DFT results

Within DFT-PBEsol, ordered PbZr0.5Ti0.5O3 (Amm2) (uniaxially strained by +2% along [100]) is found to have a mean atomic volume of 14 Å3/atom.

ordered Ba0.5Sr0.5Hf0.5Ti0.5O3 (Pmmm) ((100) in-plane biaxial strain of -2%) was studied in PET-OMAD-S (machine-learned potential), where its mean atomic volume equals 13 Å3/atom.

Experiment gives NbCl4 (C2/m) a volume of 24.57 Å³/atom (diffraction). Within PBE+D3(BJ), NbCl4 (C2/m) is found to have a mean atomic volume of 24 Å3/atom.

In the lab, AlBO3 (R-3c) shows a volume of 7.91 Å³/atom (diffraction). Within MACE-MPA-0 (machine-learned potential), calcite-type AlBO3 (R-3c) is found to have a mean atomic volume of 8 Å3/atom.